First-principles data

formula; space group; functional; remark; incompressibility [GPa]; measured
MoSi2-type Ti2Pd; I4/mmm; r²SCAN; -; 152; -
ordered YRu2GeAs0.5P0.5; Amm2; PET-OMAD-S (machine-learned potential); -; 145; -
ordered YSc0.5In0.5N2; Cmmm; GGA-PBEsol; -; 177; -
Ti3WIr2; P4/mmm; MACE-MPA-0 (machine-learned potential); doubtful: the cell is unstable against strain in DFT; 206; -
ZrSi2CGe2; Imm2; GGA-PBEsol; -; 96; -
Pd4Si; Cmmm; PET-OMat-S (machine-learned potential); -; 152; Pd4Si (amorphous): bulk modulus = 182 GPa (298 K, metallic glass, derived from measured elastic constants)
MnBeZn2O4; I-42m; GGA-PBEsol; -; 155; -
MgBi2ZrO6; R-3; GGA-PBEsol; -; 95; -
SnSi5; P2/m; PET-OMAD-S (machine-learned potential); -; 76; -
alpha-magnesium sulphate; -; PET-OMAD-S (machine-learned potential); -; 70; bulk modulus = 64.11 GPa (neutron powder diffraction to 6.4 GPa at room temperature)
LaSi3Ge2; Imm2; PET-OMAD-S (machine-learned potential); -; 80; -
CaZrH6; Fm-3m; GGA-PBEsol; -; 29; -